DFT results

According to r²SCAN, TiAu2 (I4/mmm) (+1.6% biaxial strain in the (001) plane, other dimensions held) has a frequency of the lowest Γ-point optical mode (negative values denote imaginary frequencies) of 106.6 cm^-1.
According to GGA-PBE, Cr3Si-type Mo3Si ((110) in-plane biaxial strain of -3%, no out-of-plane cell relaxation) has a calculated E_gap of 0.00 eV. Experimentally, unstrained Mo3Si (Pm-3n) has a band gap of 0 eV (a metal, no gap).
According to MACE-MPA-0 (machine-learned potential), W3Mn3B4 (Amm2) has an E_form of -0.42 eV/atom.
At the PBE+U level, Ba2NiSi2O7 (P21212) shows a cell volume per atom of 15.6 Å³/atom.